According to vdW-DF3-opt1, Zr2Co3Al [No. 166] has a mean density of states in a window of roughly ±0.4 eV centred on EF of 1.010 states/eV per atom.

At the PBEsol level, V2AlC (vanadium aluminium carbide) [No. 160] shows a bulk modulus of 181 GPa. When V2AlC (MAX 211) is measured, the bulk modulus is 201 GPa (anvil cell compression).

At the PBEsol level, InSc3O6 [No. 148] shows a lowest zone-centre optic mode frequency (negative when imaginary) of 134.0 cm^-1, a direction-averaged optical dielectric constant of 4.505, an average κL at 300 K of 8.962 W/m·K, a lattice thermal conductivity perpendicular to the c axis at 300 K of 10.04 W/m·K, an average lattice thermal conductivity of the isotopically pure crystal at 300 K of 8.966 W/m·K and a long-wavelength refractive index n∞ averaged over polarisation directions of 2.123.

According to TASK, Cs3BO3 (cesium orthoborate) [No. 176] has a CBM effective mass of 1.38 m_e.

According to HISS, SC16 gallium monoarsenide has an atomic volume of 20.7 Å^3/atom. As measured, GaAs (F-43m) has a volume of 22.59 Å³/atom (diffraction).

According to evGW0@r²SCAN, Ag2GeCdCl6 [No. 146] has a computed min. direct gap of 4.717 eV.

According to PBEsol, YAgS2 [P2/m] has a CBM effective mass of 0.57 m_e.

According to rMS-RPBEl, HfSi5C6 [No. 146] (-3% isotropic strain within the (0001) plane) has an atomic volume of 10.8 Å^3/atom.

At the AM05 level, Cu5Ni [No. 123] shows a computed VBM–CBM gap of 0.00 eV.

At the r2SCAN level, ordered Ag2GeTe2.5S0.5 [No. 8] shows a ρ of 5.820 g cm⁻³, an average nearest-neighbor distance of 2.554 Å, a cell parameter a of 7.565 Å, a unit-cell edge length b of 13.27 Å, a c-axis lattice parameter of 7.091 Å and a conventional unit cell angle β of 91.77 °.

At the PBEsol level, Ti3RhZn2 [No. 99] (remark: without LO-TO splitting) shows a highest-frequency Γ mode without LO–TO splitting of 298 cm^-1.

According to PBEsol, YAu4Sn [No. 191] has a formation enthalpy of -0.47 eV per atom.

At the r2SCAN level, Nb2Ti3Mn [No. 166] shows a computed VBM–CBM gap of 0.00 eV.

At the LDA level, ordered PdSe1.75S0.25 [No. 156] (remark: doubtful: it includes the strain energy of another functional's geometry) shows a formation enthalpy of -0.33 eV per atom.

According to PBEsol, CdS [P42/mnm] (-1.2% uniaxial strain along [110]) has a lowest zone-centre optic mode frequency (negative when imaginary) of 16.40 cm^-1.

According to HSE06, Y2CN2O2 [P-3m1] has a computed VBM–CBM gap of 5.13 eV.

According to N12, stannite-type Cu2HgSnSe4 (uniaxial strain ε = +1.5% along [110]) (remark: without LO-TO splitting) has a highest-frequency Γ mode without LO–TO splitting of 224 cm^-1.

At the r2SCAN level, CdTiSO6 [No. 149] shows a lowest zone-centre optic mode frequency (negative when imaginary) of 69.17 cm^-1.

According to optB86b-vdW, Bi2Te2O7 [C2/m] has a computed VBM–CBM gap of 2.34 eV.

At the PBEsol level, SrAlInSnO6 [No. 146] shows a bulk modulus of 149 GPa.

At the TM level, VSeCl [C2/m] (on the lattice of VSCl) shows a computed VBM–CBM gap of 0.00 eV.

At the SevenNet-0 (machine-learned potential) level, TiCu3 [No. 221] shows a lowest zone-centre optic mode frequency (negative when imaginary) of 146.7 cm^-1.

According to PBEsol, Ag3ScIn2Te6 [No. 5] has a directionally averaged hole effective mass (harmonic mean) of 0.332 m_e, an isotropic shear modulus μ (Hill approximation) of 10.04 GPa, an aggregate Young's modulus Y (VRH) of 28.03 GPa, a Poisson's ratio (Voigt–Reuss–Hill average) of 0.396 and an isotropic aggregate VP of 3.187 km s⁻¹.

According to r2SCAN, TiAg2Al [No. 225] (remark: without LO-TO splitting) has a highest-frequency Γ mode without LO–TO splitting of 232 cm^-1.